orthorhombic HfVTi2O8 (space group Cmm2) (+0.5% biaxial strain parallel to (100)) was studied in PBEsol, where its longest Hf bond length in the first coordination shell equals 2.083 Å and its out-of-plane strain ε_⊥ for the (100) orientation equals -0.223 %. Within PBEsol, bcc elemental iron (uniaxial strain ε = +1.5% along [110]) is found to have a Fermi-level density of states of 0.961 states/eV per atom, an average v_F of 4.108 10⁵ m/s, a spin polarization P close to the Fermi level of 50.21 %, a maximum local spin moment of 2.174 μ_B and a tension-positive uniaxial stress of 3.854 GPa. As measured, unstrained Fe (Im-3m) has an ordered moment of 2.2 μB (for Fe, neutron scattering).